Computed values

Compound; Space group; Theory; Cell volume per atom [Å³/atom]; experiment
cubic SrF2; Fm-3m; PBE; 16.8; volume = 15.54 Å³/atom (diffraction)